First-principles data

DFT (r2SCAN) gives Fe<sub>2</sub>VAl (space group Fm-3m) a low-frequency dielectric constant of 72.

DFT (r2SCAN) predicts that the (001) surface of CoFe2S3 (space group Pmmn) has a surface energy per unit area of 0.1 J m⁻².

hybrid DFT (HSE06) gives vanadium(III) oxyfluoride (VOF) (space group I4/m) (temperature: 300) (remark: without scattering by spins, k-mesh untested) a lattice thermal conductivity (LTC) along the highest-LTC direction, HSE06-BTE, 300 K of 25.35 W/(m·K), an orientation-averaged phonon thermal conductivity at 300 K excluding phonon-isotope scattering (BTE with the HSE06 hybrid functional) of 13.44 W/(m·K), a BTE-calculated a-axis lattice thermal conductivity κ<sub>L</sub> at T = 300 K at the HSE06 level of 7.47 W/(m·K), a HSE06-BTE κ<sub>l</sub> ∥ b at 300 K of 7.47 W/(m·K) and a lattice thermal cond. κ<sub>latt</sub> ∥ c (T = 300 K, HSE06, Boltzmann eq.) of 25.35 W/(m·K).

DFT (r2SCAN) predicts that NaYCd<sub>2</sub>S<sub>4</sub> (space group P-3m1) has an average volume per atom of 24 Å3/atom.

DFT (r2SCAN) gives Sr<sub>4</sub>CdSi (space group P2<sub>1</sub>/m) a formation enthalpy of -0.3 eV per atom.

DFT (PBEsol) predicts that Sc<sub>4</sub>Ru<sub>3</sub>Sn (space group Im-3m) has a crystal density of 7.28 g/cm3, a ΔE vs. competing phases of 88 meV/atom and a N(E<sub>F</sub>) of 0.54 per eV per atom.

r2SCAN+rVV10 predicts that Cu<sub>3</sub>In (space group P6<sub>3</sub>/mmc) has an ω<sub>p</sub> (E ∥ a) of 7.96 eV, a b-axis plasma frequency of 7.96 eV, an ω<sub>p</sub>,c of 8.41 eV and a ħω_p (largest principal component) of 8.41 eV.

r2SCAN with the gap of HSE06, with independent particles predicts that LiGaWMo<sub>2</sub>O<sub>8</sub> (space group Cmc2<sub>1</sub>) has an extinction coefficient κ of the film at a wavelength of 633 nm of 0.00 and an index of refraction of the film at 633 nm of 2.73.

PBE0 gives zinc metasilicate (ZnSiO<sub>3</sub>) (space group Pbca) a PBE0 band gap of 6.28 eV.

r2SCAN+D4 gives YBiAlTe3 (space group P-3m1) a magnetic moment of 0.0 Bohr magnetons per atom.

hybrid DFT (HSE06) predicts that cubic perovskite strontium metasilicate has an average volume per atom of 10 Å3/atom. Measurements on SrSiO3 (C2/c) find a volume of 14.92 Å³/atom (293 K, diffraction).

r2SCAN+rVV10 gives K<sub>2</sub>Cu<sub>3</sub>Se<sub>2</sub>Br (space group R-3m) a modulus of rigidity (G) of 11 GPa and a Young's modulus E of 29 GPa.

Boltzmann transport with scattering in proportion to the density of states (r2SCAN's bands fitted to HSE06's, with spin-orbit coupling) predicts that RhGeTe (space group Pbca) (temperature: 600, bands: hse06) has a thermoelectric power of the undoped compound at 600 K, with relaxation time inversely proportional to the density of states of -423 μV K⁻¹.

DFT (r2SCAN) gives Ta<sub>2</sub>ZnC (space group P6<sub>3</sub>/mmc) a K<sub>0</sub> of 197 GPa.

DFT (r2SCAN) predicts that MgZn2Se3 (space group Cc) has a phonon thermal conductivity κ<sub>ph</sub> in the direction where it is highest, from the Boltzmann equation with r2SCAN at 300 K of 12.32 W/(m·K).

DFT (r2SCAN) gives Hf<sub>3</sub>NbNi<sub>2</sub> (space group Fd-3m) a formation enthalpy of -0.2 eV per atom.

DFT (r2SCAN) gives silver chromium thiophosphate (AgCrP<sub>2</sub>S<sub>6</sub>) (space group P312) a calculated minimum direct energy gap of 1.08 eV. Experimentally, AgCrP2S6 (P2/c) has an optical gap of 1.32 eV (300 K, absorption onset from transmission and reflection).

DFT (r2SCAN) predicts that zirconium titanate (ZrTiO<sub>4</sub>) (space group C2) has a K<sub>0</sub> of 160 GPa. As measured, ZrTiO4 (columbite-type (alpha-PbO2), disordered cations, Pbcn) has a bulk modulus of 144 GPa (ceramic, 300 K, high-pressure x-ray diffraction).

DFT (r2SCAN) gives La<sub>2</sub>AuGe<sub>3</sub> (space group Imm2) a K<sub>0</sub> of 80 GPa.

hybrid DFT (HSE06) predicts that germanium selenide (GeSe) (space group R-3m) has a calculated minimum direct energy gap of 0.44 eV. In experiments on GeSe (Pnma), the smallest direct gap is 1.15 eV (single crystal, room-temperature absorption).

r2SCAN+rVV10 gives WIrGe<sub>3</sub> (space group P-4c2) an average volume per atom of 16 Å3/atom.

DFT (r2SCAN) gives Y12Cu5Sn (space group Immm) a formation enthalpy of -0.2 eV per atom.

r2SCAN+rVV10 gives the BaAu<sub>2</sub>Bi<sub>2</sub> (1 0 3) surface (space group I4/mmm) a WF of 3.2 eV.

hybrid DFT (HSE06) predicts that BeSi<sub>6</sub>C<sub>6</sub> (space group C2/m) (spin-paired calculation) has a calculated minimum direct energy gap of 2.59 eV and a crystal density of 2.97 g/cm3.